ZnTi₆Te₂ (P-62m) by MN15-L → electronic density of states near the Fermi level (within about 0.4 eV) 0.740 states/eV per atom
SnPd₂Ti₂ (R-3m), (0001) face, film thickness 9.5 Å by WC → net magnetic moment μ 0.07 μB/atom
Y4BiTe3 (I4/mmm), (100) surface, 15.3 Å film by HSE06 hybrid DFT → computed VBM–CBM gap 0.00 eV
NiCo₃Fe₄ (R-3m) by PBEsol+DMFT → largest screened d-shell local moment in the paramagnetic phase 2.450 μ_B, maximum instantaneous local moment of a d shell 2.700 μ_B
Sn₃La₆O₂ (I4/mmm) by BEEF-vdW (remark: doubtful: it includes the strain energy of another functional's geometry) → formation energy from the elements -1.53 eV/atom
MoHfN₂ (P312), Bi substitutional on Mo (site 3 of 3), 1 of 9 replaced by HSE06 hybrid DFT → electronic density of states near the Fermi level (within about 0.4 eV) 0.236 states/eV per atom
Cu₅CoTi₆ (C2/m) by DFT-LDA (remark: doubtful: it includes the strain energy of another functional's geometry) → formation energy from the elements -0.10 eV/atom
Al₂GaCuRh₂Hf₃ (Amm2), (010) face, film thickness 18.5 Å by DFT-LDA → E_vac − E_F 4.03 eV
GaIn₂AsSb₂ (I-4m2) by MACE-MPA-0 (machine-learned potential) (remark: without LO-TO splitting) → highest optical phonon frequency at Γ 200 cm-1
RhPt2Al3 (P4/mmm), (110) surface, 6.2 Å film by v2-sregTM → electronic density of states near the Fermi level (within about 0.2 eV) 0.461 states/eV per atom
PtLa, film with its surfaces parallel to the (110) planes, thickness ≈ 13 Å, Gd substituted for the outermost La by PBEsol+U → electronic density of states near the Fermi level (within about 0.2 eV) 0.527 states/eV per atom, spin polarisation in the vicinity of the Fermi level 1.40 %, maximum spin magnetic moment on a single atom 6.946 μ_B
Bi₃Sr₇O₂ (I4/mmm) by GGA-PBEsol (remark: doubtful) → electronic density of states near the Fermi level (within about 0.4 eV) 0.445 states/eV per atom
CoNbSi (P4/nmm), (001) face, film thickness 12.3 Å by GGA-PBEsol → E_vac − E_F 3.43 eV
AA-stacked graphite (carbon), two-dimensional structure, 2-layer-thick film by rev-vdW-DF2 (remark: doubtful) → E_vac − E_F 4.43 eV [measured: C (graphene, P63/mmc): work function 4.34 eV (monolayer, film)]
GaNb₄C₂P (P-6m2), (11-20) face, film thickness 4.8 Å by r2SCAN meta-GGA → nearest-neighbor distance averaged over all atoms 2.228 Å, height difference between the highest and lowest nuclei in the film 3.780 Å, shortest interatomic distance 2.062 Å
Ti₃Te₂Se₂ (Pm) by DFT-LDA → electronic density of states near the Fermi level (within about 0.4 eV) 0.688 states/eV per atom